Simulation summary

Bi4STe5 (space group Cm)
functional: rev-vdW-DF2
volume per atom: 33.5 Å³ per atom

orthorhombic SiC (silicon carbide) (space group Cmc21)
functional: PET-OMat-S (machine-learned potential)
volume per atom: 10.5 Å³ per atom
experimental value: volume = 10.35 Å³/atom (292 K, diffraction)

triclinic AgZnGaSe3 (space group P1)
functional: BEEF-vdW
volume per atom: 25.7 Å³ per atom

monoclinic Y2Pt2In3 (space group C2/m)
functional: DFT-PBEsol
volume per atom: 21.6 Å³ per atom

monoclinic LaScTa2O8 (space group P2)
functional: MS1
volume per atom: 13.0 Å³ per atom

monoclinic Zr2N2AtI (space group C2/c)
functional: rev-vdW-DF2
volume per atom: 24.9 Å³ per atom

monoclinic ZrSnO4 (space group C2/c)
functional: DFT-r2SCAN
volume per atom: 11.5 Å³ per atom

tetragonal Co2AgAl3 (space group P4/mmm)
functional: mBEEF
volume per atom: 12.7 Å³ per atom

Rh4Cu (space group I4/m)
functional: r2SCAN+SOC
volume per atom: 13.4 Å³ per atom

trigonal Cu2SnP2 (space group P-3m1)
functional: r2SCAN+D3(BJ)
volume per atom: 16.4 Å³ per atom

tetragonal ZrAu (space group P4/nmm)
functional: DFT-PBEsol
volume per atom: 19.3 Å³ per atom

orthorhombic InAsS3 (space group Immm)
functional: SevenNet-l3i5 (machine-learned potential)
volume per atom: 26.7 Å³ per atom